DFT results

We ran PBE on GaNO4 (P3_221) and found that its mean electron mass is 0.53 m_e. We ran rigid-ion Morse (force field) on ordered Sn0.75Ge0.25O2 (I-42m) (pressure: 15 GPa) and found that its volume is 10.3 Å³/atom. We ran GFN1-xTB (tight binding) on W2MoTaSe8 (P3m1) (at 4 GPa) and found that its volume is 17.8 Å³/atom. We ran PET-OMat-S (machine-learned potential) on PbGe3 (P6_3mc) and found that its bulk modulus is 44 GPa. In experiments on unstrained MgTe (F-43m), the band gap is 3.6 eV. We ran GW (G0W0 from PBE) on NiAs-type MgTe (+2% equibiaxial strain in (10-10), other strain components zero) and found that its calculated smallest direct gap is 2.845 eV. We ran PBE on SrPbTi2O6 (I-42m) (+0.75% biaxial strain parallel to (110)) and found that its lattice constant a is 5.591 Å, its lattice constant c is 7.987 Å, its density is 6.473 g/cm³, its mean distance to the nearest neighbour is 2.125 Å, its shortest distance from Ti to its first shell of neighbours is 1.970 Å and its longest distance from Ti to its first shell of neighbours is 1.999 Å. In the lab, BaTiO3 (Pm-3m) shows a band gap of 3.41 eV (thermal gap from high-temperature equilibrium conductivity (above 600 C), conductivity minimum vs PO2). We ran LAK on cubic perovskite BaTiO3 and found that its calculated smallest direct gap is 2.373 eV. We ran r2SCAN on half-Heusler LiAlGe and found that its shear modulus (Hill average) is 57.20 GPa, its Young's modulus (Hill average) is 131.1 GPa, its elastic constant C11 is 130.5 GPa, its elastic constant C12 is 27.34 GPa and its elastic constant C44 is 61.28 GPa.